Simulation summary

| formula | space group | theory | volume [A^3/atom] | expt. |
|---|---|---|---|---|
| C8H14N4S | P-1 | r2SCAN+rVV10 | 8.9 | - |
| NaInBr4 | P212121 | r2SCAN+rVV10 | 31.3 | volume 32.80 Å³/atom (diffraction) |
| Y2CuPdO6 | P21/c | r2SCAN+U | 11.4 | - |
| tetragonal ADA (NH6AsO4) | - | r²SCAN | 9.2 | volume 9.53 Å³/atom (diffraction) |
| Ca6Zn5Ga | Cmmm | r²SCAN | 24.4 | - |
| LaYBiTe | R3m | r2SCAN+rVV10 | 32.5 | - |
| La2Cu4AlSn3 | P-4m2 | r²SCAN | 20.6 | - |
| Ni5Si2P3 | Pbca | r²SCAN | 12.3 | volume 12.50 Å³/atom (diffraction) |
| Sr3Pd3Ga2 | Pnma | r²SCAN | 24.5 | - |
| Sc3HfAs4 | Cmmm | r²SCAN | 20.2 | - |
| Sr2CeYCu2RuO10 | I4mm | r²SCAN | 12.3 | - |
| Sr3Pd4Ga2 | C2/m | r²SCAN | 23.2 | - |